formula & symmetry & system & measured & method & remark & result \\
\hline
ZrC & No. 225 & in the TaC lattice & - & PET-OMAD-S (machine-learned potential) & without LO-TO splitting & highest zone-center phonon 567 cm⁻¹ \\
LiPd & No. 187 & - & a = 2.767, c = 4.131 Å (diffraction) & GGA-PBEsol & - & lattice constant a 2.740 Å; lattice constant c 4.150 Å; density 6.975 g/cm³; mean distance to the nearest neighbour 2.609 Å \\
InAl$_2$P$_2$As & No. 156 & - & - & r²SCAN & - & volume 22.9 Å³ per atom \\
YPb$_3$S$_4$ & No. 221 & - & - & GGA-PBEsol & - & formation energy -0.84 eV per atom \\
InAlN2 & R-3m & -1% biaxial strain in the (0001) plane & - & GGA-PBE & - & volume 10.6 Å³ per atom \\
Cu3Au-type Cu$_3$Pd & - & - & volume = 12.56 Å³/atom (diffraction) & MEAM (force field) & - & volume 12.0 Å³ per atom \\
Cu & Fm-3m & at 4.5 GPa & Cu (Fm-3m) at ambient pressure: bulk modulus = 131 GPa & GGA-PBEsol & - & bulk modulus 187 GPa \\
fluorite CaF$_2$ & - & 16 GPa & CaF2 (Fm-3m) at ambient pressure: volume = 13.59 Å³/atom (diffraction) & PET-OMAD-S (machine-learned potential) & - & volume 11.6 Å³ per atom \\
δ-Al3Ni2 & P-3m1 & at 4 GPa & - & GGA-PBEsol & - & resistivity times mean free path, ρλ (along c) 18.39 10⁻¹⁶ Ω m² \\
epsilon-FeSi & P213 & at 4.5 GPa & FeSi (P213) at ambient pressure: thermal conductivity = 10.13 W/(m K) (293 K) & GGA-PBEsol & - & lowest optical phonon at the zone centre (negative if imaginary) 216.9 cm⁻¹; mean lattice thermal conductivity at 300 K 26.36 W/(m K); mean lattice thermal conductivity at 300 K with a single isotope of each element 27.03 W/(m K) \\
In$_2$AsN & No. 115 & - & - & GGA-PBE & - & energy of mixing from InAs and InN in the F-43m structure 201.2 meV/atom \\
RuCu2Al & P-3m1 & - & - & GGA-PBEsol & without LO-TO splitting & highest zone-center phonon 320 cm⁻¹ \\
D022 NbAl$_3$ & - & - & - & r²SCAN & - & density of states within about 0.2 eV of the Fermi level 0.111 states/eV per atom \\
Al$_4$As$_3$P & No. 215 & - & - & PET-OMat-S (machine-learned potential) & - & volume 22.8 Å³ per atom \\
CaC$_2$-I & - & - & CaC2 (P-1): volume = 16.32 Å³/atom (diffraction) & GGA-PBE & - & volume 16.3 Å³ per atom \\
NbSiC$_2$ & No. 156 & - & - & PET-OMat-S (machine-learned potential) & - & bulk modulus 185 GPa \\
TaTiCo6 & P-6m2 & - & - & DFT-LDA & - & density of states within about 0.2 eV of the Fermi level 1.177 states/eV per atom \\
SiB$_6$ & No. 221 & - & volume = 10.06 Å³/atom (diffraction) & r²SCAN & - & volume 10.1 Å³ per atom \\
1T-PdTe$_2$ & - & uniaxial [11$\bar{2}$0] strain of -4.5% & PdTe2 (P-3m1): plasma energy = 4.5 eV (roughly, in the basal plane, at a low temperature, from the optical conductivity's spectral weight, on a single crystal) & GGA-PBEsol & - & density of states within about 0.2 eV of the Fermi level 0.475 states/eV per atom; mean Fermi velocity 6.952 10⁵ m/s; Drude plasma energy (mean over directions) 5.884 eV; resistivity times mean free path, ρλ (mean over directions) 12.26 10⁻¹⁶ Ω m²; energy relative to the unstrained cell 11.40 meV/atom; uniaxial stress, positive in tension -3.235 GPa \\
CdHgS$_2$ & No. 115 & - & - & PET-OMAD-S (machine-learned potential) & - & shear modulus (Hill average) 15.75 GPa; Young's modulus (Hill average) 43.41 GPa; highest zone-centre vibration of the computed cell 277.2 cm⁻¹; energy of mixing from HgS and CdS in the F-43m structure 2.921 meV/atom; Poisson's ratio (Hill average) 0.378; longitudinal speed of sound in a polycrystal 3.581 km/s \\
TiTaCu$_2$ & No. 187 & - & - & EAM (force field) & without LO-TO splitting & highest zone-center phonon 264 cm⁻¹ \\
gray tin (Sn) & - & - & bulk modulus = 43 GPa (diamond cubic (alpha)) & GGA-PBEsol & - & bulk modulus 42 GPa \\
Zr$_2$CN & No. 123 & (1,1) superlattice & - & r²SCAN & - & volume 12.6 Å³ per atom \\
Li$_2$CN$_2$ & No. 139 & 6 GPa & - & GGA-PBEsol & - & hole mass (harmonic mean over directions) 1.012 m_e; elastic constant C11 78.64 GPa; elastic constant C12 58.31 GPa; elastic constant C13 70.91 GPa; elastic constant C33 195.0 GPa \\
Ru$_3$Pd & No. 221 & - & - & PW91 & - & density of states within about 0.4 eV of the Fermi level 1.209 states/eV per atom \\
MgTe & No. 36 & - & - & DFT-LDA & - & electron effective mass 0.17 electron masses \\
YAlN2 & P3m1 & - & - & MACE-MPA-0+D3(BJ) (machine-learned potential) & - & formation energy -1.35 eV per atom \\
wurtzite ZnS & - & 4 GPa & ZnS (P63mc) at ambient pressure: volume = 19.81 Å³/atom (diffraction) & PET-MAD-S 1.6+D3(BJ) (machine-learned potential) & - & volume 18.4 Å³ per atom \\
B2 RuAl & No. 221 & - & - & GGA-PBEsol & - & electron-phonon coupling constant λ 0.369; electrons' mean free path at 300 K 8.795 nm \\
Ta$_3$InC & No. 221 & - & - & DFT-LDA & - & density of states within about 0.2 eV of the Fermi level 1.323 states/eV per atom; shear modulus (Hill average) 20.85 GPa; Young's modulus (Hill average) 60.67 GPa; elastic constant C11 257.8 GPa; elastic constant C12 207.0 GPa; elastic constant C44 18.27 GPa \\
GeSi$_3$ & No. 156 & -1.6% isotropic strain within the (0001) plane & - & r²SCAN & - & calculated smallest direct gap 1.252 eV \\
rock salt SrTe & No. 225 & - & bulk modulus = 40 GPa & GGA-PBEsol & - & bulk modulus 36 GPa \\